We ran GGA-PBEsol on monoclinic ZrTa₂C₃ [#12] (ε_biax = +0.75% in the (001) plane) and found that its density of states within about 0.4 eV of the Fermi level is 0.297 states/eV per atom, its energy relative to the unstrained cell is 2.288 meV/atom and its mean in-plane stress, positive in tension is 4.417 GPa.

When a sheet of Tl2O (+3% biaxial strain in its plane) is calculated with GGA-PBE, the computed band gap is 1.17 eV.

When rhombohedral phosphorus(III) iodide [#148] is calculated with PBE+D3(BJ), the formation energy is -0.38 eV per atom. In the lab, PI3 (P63) shows a formation enthalpy of -46 kJ/mol (298 K, relative to white phosphorus).

When tetragonal Li₆O₂ClI [#123] is calculated with WC (remark: doubtful: it includes the strain energy of another functional's geometry), the formation energy is -1.72 eV per atom.

When cubic sodium bromide [#216] is calculated with GGA-PBEsol, the density is 2.464 g/cm³, the mean distance to the nearest neighbour is 2.824 Å, the lattice constant a is 6.522 Å and the shortest distance from Na to another atom is 2.824 Å. In experiments on NaBr (cubic, Fm-3m), the density is 3.203 g/cm³ (298 K).

We ran HSE06@PBE on Sn4S5Se3 [R3m] (-0.75% uniaxial strain along [1-100]) and found that its computed band gap is 1.30 eV. In the lab, unstrained SnS1.25Se0.75 (alloy, P-3m1) shows an optical gap of 1.71 eV (300 K, piezoreflectance).

We ran PET-OMAD-S (machine-learned potential) on orthorhombic Sn₃C [#31] and found that its formation energy is 0.56 eV per atom.

When cubic yttrium platinum antimonide [#216] (ε_biax = +2% in the (001) plane) is calculated with GGA-PBEsol, the lowest optical phonon at the zone centre (negative if imaginary) is 121.9 cm⁻¹.

When a nanosheet of zirconium disulphide (both in-plane lattice constants changed by -1.5%) is calculated with HSEsol, the electron affinity is 5.16 eV.

When a sheet of CdBr2 is calculated with LDA, the mean electron effective mass is 0.34 electron masses.

When rock-salt magnesium monoxide (under uniaxial strain of -0.75% in the [110] direction) is calculated with HSE, the computed smallest direct gap is 6.230 eV. In experiments on unstrained MgO (magnesia, Fm-3m), the band gap is 7.8 eV.

When orthorhombic LiCH₃Se₃ [#33] is calculated with PBE+D3(BJ), the mean electron effective mass is 4.29 electron masses.

When IrNi3GeSi3 [Pm] is calculated with GGA-PBEsol, the density is 8.511 g/cm³, the mean distance to the nearest neighbour is 2.316 Å, the lattice constant a is 5.235 Å, the lattice constant b is 3.369 Å, the lattice constant c is 5.809 Å and the β of the conventional cell is 90.13 °.

When Ti2Ga2SnGe [P4mm] (-1% uniaxial strain along [110]) is calculated with SevenNet-l3i5 (machine-learned potential), the energy relative to the unstrained cell is 0.497 meV/atom and the uniaxial stress, positive in tension is -0.915 GPa.

When hexagonal Ba₂Ti₂Se₃Te₃ [#187] (pressure: 2 GPa) is calculated with SevenNet-l3i5 (machine-learned potential), the volume is 28.2 Å³ per atom.

When WZ gallium monoarsenide is calculated with rVV10, the volume is 23.8 Å³ per atom. Experimentally, GaAs (F-43m) has a volume of 22.59 Å³/atom (diffraction).

When orthorhombic ditantalum pentoxide [#65] is calculated with HSEsol, the computed smallest direct gap is 4.069 eV. Measurements on Ta2O5 (Amm2) find a band gap of 4.0 eV (powder, diffuse reflectance).

We ran GGA-PBEsol on tetragonal La₂TiFeO₆ [#123] and found that its volume is 11.4 Å³ per atom.

We ran HSE on BaGeF6 [R-3m] (+0.8% biaxial strain in the (0001) plane) and found that its computed smallest direct gap is 7.915 eV.

When K2PbPBr [Cmmm] is calculated with PW91 (remark: doubtful: it includes the strain energy of another functional's geometry), the formation energy is -0.62 eV per atom.

When hexagonal Fe₃TlSe₃ [#176] (at the lattice parameters of Fe₃TlTe₃) is calculated with GGA-PBE, the net magnetic moment is 0.88 μB per atom.

When TaSi4CGe4 [Cm] is calculated with GGA-PBEsol, the formation energy is 0.33 eV per atom.

We ran r2SCAN+rVV10 on fergusonite YNbO4 [C2/c] (+2.25% uniaxial strain along [001], other dimensions held) (remark: doubtful) and found that its mean electron effective mass is 1.35 electron masses.

When Ni3Al [Pmmn] is calculated with GGA-PBEsol, the computed band gap is 0.00 eV. As measured, Ni3Al (Cu3Au type, Pm-3m) has a band gap of 0 eV (a metal, no gap).